How well do first-principles methods describe wollastonite (CaSiO3) (P-1)?

Debye temperature
- calculated, r2SCAN meta-GGA: 586 K
- experiment: 594 K (wollastonite, from elastic constants)

Density
- calculated, r²SCANh: 2.93 g/cm³
- calculated, r2SCAN meta-GGA: 2.91 g/cm³
- calculated, HSE06 hybrid DFT: 2.89 g/cm³
- experiment: 2.91 g/cm³ (wollastonite, triclinic, approximate, natural mineral)

Formation energy
- calculated, MACE-MPA-0 (machine-learned potential): -3.191 eV/atom
- calculated, r2SCAN meta-GGA: -3.277 eV/atom
- calculated, HSE06 hybrid DFT: -3.138 eV/atom
- calculated, r²SCANh: -3.299 eV/atom
- calculated, DFT (PBEsol): -3.123 eV/atom
- calculated, the RPA on formation and cohesion (on r²SCAN's orbitals): -3.32 eV/atom
- experiment: -1635 kJ/mol, or -3.389 eV/atom (formation enthalpy, triclinic)
- experiment: -1631.5 kJ/mol, or -3.3819 eV/atom (formation enthalpy, wollastonite, 298 K, assessed for consistency with phase equilibria)

Volume
- calculated, r²SCANh: 13.18 Å³/atom
- calculated, HSE06 hybrid DFT: 13.33 Å³/atom
- calculated, r2SCAN meta-GGA: 13.24 Å³/atom
- experiment: 12.56 Å³/atom (diffraction)
- experiment: 13.36 Å³/atom (diffraction)

Static dielectric constant
- calculated, r2SCAN meta-GGA: 7
- calculated, r²SCANh: 6.8
- experiment: 6.57 (wollastonite, 60 Hz, 250 mesh powder in liquid, powder in dielectric liquid)
- experiment: 6.17 (wollastonite, 293 K)
- experiment: 6.6 (wollastonite)
- experiment: 6 (wollastonite, at 10 kHz)

Longitudinal speed of sound
- calculated, r2SCAN meta-GGA: 7.65 km/s
- experiment: 7.48 km/s (wollastonite)